- NaInPo₂ (No. 140): r²SCAN+rVV10 electron DOS mass mde 0.19 m_0, electron effective density of states (Nc) at 300 K 2.1e+18 cm⁻³, splitting between the lowest and second-lowest conduction bands 2.06 eV, valence-band hole effective mass 0.61 m_0, hole DOS effective mass 1.7 m_0, effective density of states in the valence band at 300 K 5.5e+19 cm⁻³
- CaHfO3 (P4mm): r2SCAN calculated E_gap 4.33 eV
- NaCd₂GaF₈ (No. 65): r2SCAN main component Vzz of the EFG tensor at Ga 3.65 ×10²¹ V/m², EFG asymmetry parameter η at the Ga site 0.44, Ga quadrupolar coupling magnitude 15.1 MHz, Ga NQR frequency ν_NQR (highest line) 7.79 MHz
- Ag₂ZnSiS₄ (No. 31): HSE06 calculated E_gap 2.54 eV; vs experimental value: Ag2ZnSiS4 (Pc): optical gap = 3.28 eV (at an unstated temperature, by diffuse reflectance spectroscopy)
- Y₇FeCl₁₂ (No. 148): r²SCAN+rVV10 ab-plane hole mass 1.6 m_0, mh* along c 4.7 m_0
- Ba₄YFe₃O₁₂ (No. 2): r²SCAN+U ΔEf -2.46 eV/atom
- CsAgV₂Cl₈ (No. 147): r²SCAN+U+rVV10 electron occupation of the 3p subshell per chlorine atom 5.5, band center ε_3p − E_VBM of occupied Cl states -3.07 eV
- YPd₆Cu₆ (No. 71): r2SCAN single-crystal elastic constant C11 233 GPa, single-crystal elastic constant C12 118 GPa, single-crystal elastic constant C13 113 GPa, single-crystal elastic constant C22 242 GPa, single-crystal elastic constant C23 112 GPa, single-crystal elastic constant C33 268 GPa
- CaFeTeO₆ (No. 149): r²SCAN+U single-crystal elastic constant C11 230 GPa, single-crystal elastic constant C12 111 GPa, single-crystal elastic constant C13 57.4 GPa, single-crystal elastic constant C33 121 GPa, single-crystal elastic constant C44 46.0 GPa, single-crystal elastic constant C15 -15.3 GPa
- LiNb₈O₁₀ (No. 141): r2SCAN volume per atom 12.4 Å^3/atom
- HfRhZn3 (P21/m): r2SCAN C_abs/V of a small sphere in water (400–700 nm) 13 μm²/μm³, C_abs/V of a small sphere in water (700–1350 nm) 3.6 μm²/μm³
- Y₂ZrPd₃Al₃ (No. 38): r2SCAN unscreened intraband plasma energy 3.69 eV, minimum unscreened ħω_p over polarizations 2.60 eV, lowest-energy plasmon 14.98 eV, absorptance averaged over the solar spectrum in the opaque limit 43 %, T_vis of a 10 nm film 22 %, hyperbolic bandwidth 0.00 eV
- SbN₂Te₂ (No. 12): r²SCAN+rVV10 incompressibility 14 GPa
- YPS₄ (No. 14): HSE06 calculated E_gap 3.16 eV
- ZrCo4Sn (F-43m): r2SCAN DOS at the Fermi level 1.08 per eV per atom
- Mg2Ir3PdSi4 (P-4m2): r2SCAN interband contribution to ε2 at 3 eV 9.4, interband contribution to ε2 at 5 eV 6.3
- Rb2K2P3 (Cmcm): r²SCAN+rVV10 mean Bader basin volume V_Bader of Rb 30.4 Å3, mean Bader basin volume V_Bader of K 23.6 Å3, mean Bader basin volume V_Bader of P 37.4 Å3
- LiSn₂IBr₄ (No. 12): r²SCAN+rVV10 mean Bader charge on lithium atoms 0.91 e, mean Bader charge on tin atoms 1.16 e, mean Bader charge on iodine atoms -0.53 e, mean Bader charge on bromine atoms -0.67 e
- YCoIn5 (P4/mmm): r2SCAN electron occupation of the 5p subshell per indium atom 2.0, occupied In 5p band center relative to the Fermi level -3.41 eV
- K₃NaV₂O₇ (No. 12): r2SCAN conduction-band effective mass along b 4.3 m_0, electron effective mass along an axis tilted 4 degrees from [101] 6.5 m_0, electron effective mass along a direction 24° from [001] 16 m_0
- Rb4CdV5O15Cl (P4): r2SCAN electron occupation of the 2p subshell per oxygen atom 4.8, band center ε_2p − E_VBM of occupied O states -2.01 eV, electron occupation of the 3p subshell per chlorine atom 5.7, band center ε_3p − E_VBM of occupied Cl states -0.66 eV
- CaMg₂Au₆ (No. 71): r2SCAN product of resistivity and electron mean free path along the least favourable axis 18.7 ×10⁻¹⁶ Ω m²
- CrFe₂GaN (No. 12): r2SCAN product of resistivity and electron mean free path along the least favourable axis 26.9 ×10⁻¹⁶ Ω m²
- Sc5Rh (C2/m): r2SCAN mean Bader charge on scandium atoms 0.58 e, mean Bader charge on rhodium atoms -2.89 e
- C₁₀H₁₁BrN₃O₃Re (No. 2): r²SCAN+rVV10 shifted to the HSE06 gap long-wavelength limit of the optical refractive index n∞ 1.86, optical permittivity ε_opt 3.45, refractive index at a wavelength of 589 nm 1.91, long-wavelength birefringence 0.126, birefringence at 589 nm 0.144, Abbe number 21
- Na₄CeSc₃Se₈ (No. 166): r2SCAN distance between the nearest scandium and selenium atoms 2.75 Å, distance between the nearest sodium and selenium atoms 2.90 Å, distance between the nearest cerium and selenium atoms 2.91 Å
- Mg₆RhAu₅ (No. 65): r2SCAN calculated E_gap 0.00 eV
- CaMg₃Bi₃ (No. 148): r²SCAN+rVV10 Drude plasma energy ħΩ_p 2.41 eV, Fermi-surface rms average of vF 3.69 ×10⁵ m/s, ρλ 34.0 ×10⁻¹⁶ Ω m², smallest intraband plasma frequency 2.23 eV, ωp,max 2.73 eV, product of bulk resistivity and mean free path (ρ0λ) along the optimal axis 28.2 ×10⁻¹⁶ Ω m²
- Cs₂BeBr₄ (No. 11): r²SCAN+rVV10 mean Bader charge on cesium atoms 0.85 e, mean Bader charge on beryllium atoms 1.68 e, mean Bader charge on bromine atoms -0.85 e
- hexagonal Ti₆Sn₅: r2SCAN interband contribution to ε2 at 0.5 eV 57, interband contribution to ε2 at 0.75 eV 44, interband contribution to ε2 at 1 eV 35, interband contribution to ε2 at 1.25 eV 26, interband contribution to ε2 at 1.5 eV 21, interband contribution to ε2 at 2 eV 16
- La2MgPd4Zn3 (P-4m2): r2SCAN C_abs/V of a small sphere in water (400–700 nm) 25 μm²/μm³, C_abs/V of a small sphere in water (700–1350 nm) 4.8 μm²/μm³
- YPd₄Cu₃ (No. 123): r2SCAN unscreened intraband plasma energy 4.20 eV, minimum unscreened ħω_p over polarizations 4.12 eV, absorptance averaged over the solar spectrum in the opaque limit 43 %, T_vis of a 10 nm film 19 %, hyperbolic bandwidth 0.00 eV, avg. Im ε_inter for λ from 800 to 2500 nm 29